Calculated properties

LDA run on monoclinic SnMoS₄ (Cm), +3% biaxial strain in the (100) plane finished: cell volume per atom = 19.7 Å3/atom
r²SCAN run on monoclinic Hf₂ZrIr₆Pt₃ (C2/m), -1.5% biaxial strain in the (001) plane finished: cell volume per atom = 15.2 Å3/atom
GGA-PBEsol run on Föppl-structure LiO, +0.8% biaxial strain in the (10-10) plane finished: cell volume per atom = 8.1 Å3/atom [experiment: unstrained LiO (P63/mmc): volume = 8.37 Å³/atom (diffraction)]
HSE12s+SOC run on trigonal LaZrCo₂Si₂ (P3̄m1), -3% biaxial strain in the (0001) plane finished: cell volume per atom = 17.7 Å3/atom